First-principles data

ordered Sn0.25Si0.75 [No. 164], in the unit cell of GeSi3 by revTPSS -> density of states within about 0.2 eV of the Fermi level 0.138 states/eV per atom
Li5GaO4 (pentalithium gallate) [No. 10] by PBEsol -> energy of formation -1.93 eV/atom
Mo2GaC [No. 187] by mBEEF -> density of states within about 0.2 eV of the Fermi level 0.546 states/eV per atom, mean Fermi velocity 3.949 10⁵ m/s
NaH2N [No. 5] by PBEsol -> volume 10.0 Å³/atom; vs experimental value: NaH2N (Fddd): volume 11.79 Å³/atom (diffraction)
CSi2Ge3 [Imm2] by PET-OMAD-S (machine-learned potential) -> bulk modulus 99 GPa
Rb2CdSnCl6 [No. 148] by PBEsol -> mean electron mass 0.38 m_e
Sc3Ga2Al2N7 [No. 166] by r²SCAN -> mean electron mass 0.40 m_e
Ca3AlGa2Si2NbO14 [No. 5], +0.5% uniaxial strain parallel to [100] by r²SCAN -> energy relative to the unstrained cell 0.111 meV/atom, uniaxial stress, positive in tension 0.589 GPa